C8H6CdClN3O3S (P21): theory against experiment

Volume
- calculated, r2SCAN+rVV10: 11.29 Å³/atom
- expt.: 11.54 Å³/atom (100 K, diffraction)